## orthorhombic CdSb2Sr2 [Cmc21], (100) surface plane, 4.7 Å thick
HISS results
calculated min. direct gap: 1.096 eV

## CaV2O6 [C2/c], (110) surface, 14.0 Å film
WC results
calculated min. direct gap: 3.027 eV

## rhombohedral Ag2Cl6Zr [R-3], (0001) surface plane, 11.7 Å thick
HSE12s results
calculated min. direct gap: 4.270 eV

## rhombohedral B2Ga2InSb5 [R3m], (11-20) surface plane, 8.2 Å thick
DFT-LDA results
calculated min. direct gap: 0.502 eV

## Zn4SSe3 [Cm], (010) surface, 3.9 Å film
r²SCAN results
calculated min. direct gap: 3.028 eV

## monoclinic Br3Rh [C2/m], atomically thin sheet, 2-layer slab
HSE06+D3 results
calculated min. direct gap: 2.818 eV

## monoclinic Br3HgRb [C2/m], (001) surface plane, 15.3 Å thick
HSE results
calculated min. direct gap: 3.587 eV

## BaCrO4 [Cmcm], (001) surface, 4.0 Å film
HSE results
calculated min. direct gap: 4.408 eV
observed: bulk BaCrO4 (Pnma): band gap 2.63 eV (powder, UV-visible diffuse reflectance)

## orthorhombic Cl3Li2Tl [Immm], (010) surface plane, 5.1 Å thick
HISS results
calculated min. direct gap: 5.965 eV

## orthorhombic Au2CsRb [Amm2], (110) surface plane, 12.1 Å thick
revTPSS results
calculated min. direct gap: 0.665 eV

## perovskite CaO3Pb, (100) surface plane, 11.8 Å thick
r²SCAN results
calculated min. direct gap: 0.965 eV

## tetragonal GaI5Rb4 [I4]
rev-vdW-DF2 results
calculated min. direct gap: 3.286 eV

## BaLaNO [Pca21]
HISS results
calculated min. direct gap: 2.494 eV

## PbSbO2I [Cmcm], (100) surface, 5.7 Å film
r²SCAN results
calculated min. direct gap: 1.916 eV
observed: bulk PbSbO2I (alloy, I4/mmm): band gap 2.48 eV (UV/Vis diffuse reflectance)

## rhombohedral Br2CY2 [R-3m]
optB88-vdW results
calculated min. direct gap: 0.914 eV

## tetragonal HfO2 [P42/nmc]
HISS+SOC results
calculated min. direct gap: 7.235 eV
observed: HfO2 (monoclinic, P21/c): smallest direct gap 5.61 eV (powder, 300 K, diffuse reflectance)

## MgAg2GeS4 [I-4], (100) surface, 5.6 Å film
HSE results
calculated min. direct gap: 2.817 eV

## AlSiO3, (10-10) film, about 8 Å thick (on the ordered crystal's own axes), with S for the outermost O
r²SCAN results
calculated min. direct gap: 3.754 eV

## tetragonal LaO4Ta [I41/a], (001) surface plane, 8.6 Å thick
r²SCAN results
calculated min. direct gap: 4.798 eV

## monoclinic Al4AsPSb2 [Cm], (010) surface plane, 4.1 Å thick
r²SCAN results
calculated min. direct gap: 2.192 eV

## trigonal I2La2Pb [P-3m1], atomically thin sheet, 3-layer slab
DFT-LDA results
calculated min. direct gap: 0.348 eV

## Ga2Al5N7 [C2/m], (001) surface, 12.8 Å film
HSE12s results
calculated min. direct gap: 3.023 eV

## tetragonal BeCN2 [I-4m2], (100) surface plane, 11.8 Å thick
WC results
calculated min. direct gap: 4.162 eV

## Ba2F6Mg, (100)-oriented film, thickness ≈ 8 Å, indices referred to the ordered cell, H substituted for the outermost F
HSE results
calculated min. direct gap: 4.428 eV